Al2 Ga1 Ni2 Pt1 (Cmmm) by PBE → cell volume per atom 13.2 Å^3/atom
Rh1 Te1 (P6$_{3}$mc) by r2SCAN → cell volume per atom 24.1 Å^3/atom; vs measured: Rh1 Te1 (P63/mmc): volume = 19.51 Å³/atom (diffraction)
Ga7AlN2Sb6 (R3m) by r2SCAN → cell volume per atom 24.3 Å^3/atom
Ge1 O6 Sn1 Zn2 (R3), (0001) in-plane biaxial strain of -0.75% by PBE → cell volume per atom 10.7 Å^3/atom
TiWAl6 (C2/m), +3% uniaxial strain along [010] by EAM (force field) (remark: doubtful: it relaxed to a cell whose proportions differ from the given one's by over 8%) → cell volume per atom 17.0 Å^3/atom
YZn5 (P6/mmm) by PBEsol → cell volume per atom 16.2 Å^3/atom; vs measured: volume = 17.00 Å³/atom (diffraction)
Mn2 Se1 Te1 (P3m1), collinear AFM, moments changing sign from one (11-20) plane to the next by optB88-vdW → cell volume per atom 27.6 Å^3/atom
rock-salt VN (Fm-3m) by PBEsol → cell volume per atom 8.5 Å^3/atom; vs measured: volume = 8.82 Å³/atom (293 K, diffraction)
tetragonal SrWO$_{4}$ by rev-vdW-DF2 → cell volume per atom 14.9 Å^3/atom
NaMgAs (P4/nmm) by PBE → cell volume per atom 23.4 Å^3/atom; vs measured: volume = 23.18 Å³/atom (diffraction)
Al4 As1 P2 Sb1 (Pmm2), uniaxial [001] strain of +3% by PBEsol → cell volume per atom 23.3 Å^3/atom
O5 Ta1 V1 (Pnma) by PET-OMat-S+D3(BJ) (machine-learned potential) → cell volume per atom 16.9 Å^3/atom; vs measured: volume = 16.19 Å³/atom (diffraction)
3C-SiC, (111) in-plane biaxial strain of +1% by PET-OMat-S (machine-learned potential) → cell volume per atom 10.7 Å^3/atom; vs measured: unstrained SiC (F-43m): volume = 10.35 Å³/atom (diffraction)
Fe1 Na2 O3 (Cmc2$_{1}$), (001) in-plane biaxial strain of +1% by LDA+U → cell volume per atom 13.4 Å^3/atom
As2 B4 N1 P1 (P-42m) by PBEsol → cell volume per atom 10.9 Å^3/atom
MnVPSb (P3m1), at 2 GPa by PBEsol → cell volume per atom 14.8 Å^3/atom
Pb2ZrTaO6 (P4/mmm), at 8 GPa by MACE-MPA-0 (machine-learned potential) → cell volume per atom 13.6 Å^3/atom
Hf1 Pt1 Te4 (P2/m), P = 4 GPa by rVV10 → cell volume per atom 27.3 Å^3/atom
Hg1 Pb1 S2 (R3m) by PET-MAD-S 1.6+D3(BJ) (machine-learned potential) → cell volume per atom 23.7 Å^3/atom
As1 Ga2 N1 (P3m1), (0001) in-plane biaxial strain of -1.2% by PBE → cell volume per atom 17.3 Å^3/atom
Ge3 Si5 (P-43m) by GFN1-xTB (tight binding) → cell volume per atom 22.8 Å^3/atom
Ge7 Si3 (R3m) by PET-MAD-S 1.6 (machine-learned potential) → cell volume per atom 22.0 Å^3/atom
Ta (Im-3m), at 2 GPa by r2SCAN → cell volume per atom 18.0 Å^3/atom; vs measured: Ta (Im-3m) at ambient pressure: volume = 18.06 Å³/atom (diffraction)
Se1 Te2 Zn3 (C222) by Stillinger-Weber (force field) → cell volume per atom 26.5 Å^3/atom
O6 Pb2 Ti1 Zr1 (R3m), (0001) in-plane biaxial strain of +0.8% by LDA → cell volume per atom 13.1 Å^3/atom
Cl1 F1 K2 (P4/mmm) by PET-MAD-S 1.6 (machine-learned potential) → cell volume per atom 26.1 Å^3/atom
C5 Ge1 Si5 Sn1 (Pm), (001) in-plane biaxial strain of +2% by PBEsol → cell volume per atom 12.8 Å^3/atom
As2 Cl2 Pt1 Ta1 (Pm) by LDA → cell volume per atom 20.0 Å^3/atom
Ge1 O6 Si2 (C222), (010) in-plane biaxial strain of -1% by PBE+D3(BJ) → cell volume per atom 14.5 Å^3/atom
C1 Ge1 Nb1 Sn1 (Pmm2) by PET-OMat-S (machine-learned potential) (remark: doubtful: it relaxed to a cell whose proportions differ from the given one's by over 8%) → cell volume per atom 20.3 Å^3/atom
Cr1 Fe1 Ga1 Zn1 (P4mm) by PBE → cell volume per atom 13.5 Å^3/atom
Al1 Cu1 (P4/mmm) by PBEsol → cell volume per atom 13.6 Å^3/atom; vs measured: Al1 Cu1 (C2/m): volume = 14.03 Å³/atom (diffraction)